Calculated properties

With r2SCAN+D3(BJ), we obtain for rock-salt ClRb(001) (film 9.8 angstroms in thickness) an E_vac − E_CBM of 0.78 eV. In experiments on ClRb (Fm-3m), the electron affinity is 0.5 eV (film, photoelectric yield with synchrotron radiation).
With DFT (PBE), we obtain for Y-site Sr (site 3 of 5) in LaO9Y5 (space group Cm) (10% Sr substitution) a total spin moment ms of the cell of 1 μ_B and a largest local magnetic moment (spin contribution) of 0.161 μ_B.
Calculations on the (100) surface of MgAg3 (space group I4/mmm) (4.1 Å film) with DFT (PBE) (remark: doubtful) yield a density of states within about 0.2 eV of the Fermi energy of 0.366 states/eV per atom.
With RPBE, we obtain for Pt3SiGe (space group Cmcm) a density of states within about 0.4 eV of the Fermi energy of 0.382 states/eV per atom.
With EAM (force field), we obtain for Cu4ZrPd3 (space group Im-3m) (remark: doubtful: the cell and its end members may not have kept one structure) an alloy formation enthalpy from the Pm-3m parent compounds CuZr and CuPd of -93.28 meV per atom.
With vdW-DF-C09, we obtain for a neutral Zr vacancy (site 1 of 2) in ordered Zr0.8Ti0.2C (space group C2/m) (calculated in a cell of 30 atoms) a density of states within about 0.4 eV of the Fermi energy of 0.297 states/eV per atom.
Calculations on the (100) surface of WIrO4 (space group Cmmm) (6.5 Å film) with DFT (PBE) yield an E_vac − EF of 5.61 eV.
With DFT (PBE), we obtain for a sheet of SnGeTe2Se2 a density of states within about 0.4 eV of the Fermi energy of 0.405 states/eV per atom.
With rev-vdW-DF2, we obtain for Sr-site Y in C15 Pt2Sr (1 out of 8) (remark: doubtful: it includes the strain energy of another functional's geometry) a substitutional energy of -0.59 eV.
Calculations on ordered Cd0.5Zn0.5Se (space group R3m) with MACE-MPA-0 (machine-learned potential) yield an average volume per atom of 26.8 Å³ per atom.
With DFT (r2SCAN), we obtain for a film with its surfaces parallel to the (110) planes of Si4TaTi (around 8 Å in thickness, indices relative to the ordered structure's axes, outermost Si exchanged for Ge) a computed band-gap energy of 0.00 eV.
With DFT (PBE), we obtain for Ni2PdPt(110) (space group Pmmm) (film 8.7 angstroms in thickness) an E_vac − EF of 5.16 eV.
Calculations on AlIn2NSb2 (space group I-4m2) with PET-OMAD-S (machine-learned potential) yield a formation enthalpy of 0.14 eV/atom.
With PBEsol+D3(BJ), we obtain for a two-dimensional structure of InSe (space group R3m) (1L) a computed band-gap energy of 1.71 eV. As measured, InSe (gamma, layered, R3m) has an optical gap of 1.9 eV (few layers, 2 layers, photoluminescence).
Calculations on Sn-site Al in β-SnTe (1 out of 16) with DFT (PBE) (remark: doubtful) yield a substitutional energy of 0.30 eV.
Calculations on zinc-blende BrCu(110) (film 10.1 angstroms in thickness) with PBEsol+D3(BJ) (remark: doubtful: it includes the strain energy of another functional's geometry) yield a surface formation energy of 0.29 J m-2.
With DFT (PBEsol), we obtain for AsGaIn2P2 (space group P3m1) a lattice parameter a of 4.098 Å, a lattice constant c of 10.10 Å, a ρ of 4.930 g cm⁻³, a mean nearest-neighbour distance of 2.490 Å and a smallest interatomic separation of 2.446 Å.
With PBE+D3(BJ), we obtain for Sb substituting for Te (site 2 of 2) in W3MoSe6Te2 (space group P3m1) (1 in 8) a lattice parameter a of 3.331 Å, a lattice constant c of 25.98 Å, an average nearest-neighbor distance at the 3-coordinate dopant site of 2.771 Å and a lattice volume change on a per-atom basis of -0.427 %.
Calculations on W substituting for Zr in B33 ZrNi (space group Cmcm) (1 in 12) with DFT (PBE) yield a substitutional energy of 1.73 eV.
Calculations on a neutral N vacancy (site 8 of 8) in Ge2N8Si3Sn (space group Pm) (calculated in a cell of 28 atoms) with DFT (PBEsol) (remark: doubtful) yield a total spin moment ms of the cell of 0.499 μ_B and a largest local magnetic moment (spin contribution) of 0.062 μ_B.
Calculations on PtNiGeSi (space group Pmc21) with DFT-LDA (remark: doubtful: it includes the strain energy of another functional's geometry) yield a formation enthalpy of -0.50 eV/atom.
With DFT (r2SCAN), we obtain for a neutral Ti vacancy (site 1 of 4) in Hf3Si8Ti4Zr (space group Pm) (calculated in a cell of 32 atoms) a density of states within about 0.4 eV of the Fermi energy of 0.406 states/eV per atom.
Calculations on GaSeTeTl (space group Ama2) with DFT (r2SCAN) yield a lattice parameter a of 6.656 Å, a unit cell dimension b of 11.93 Å and a lattice constant c of 11.84 Å.
With HSE06@PBE, we obtain for a sheet of BP an E_vac − E_CBM of 3.98 eV.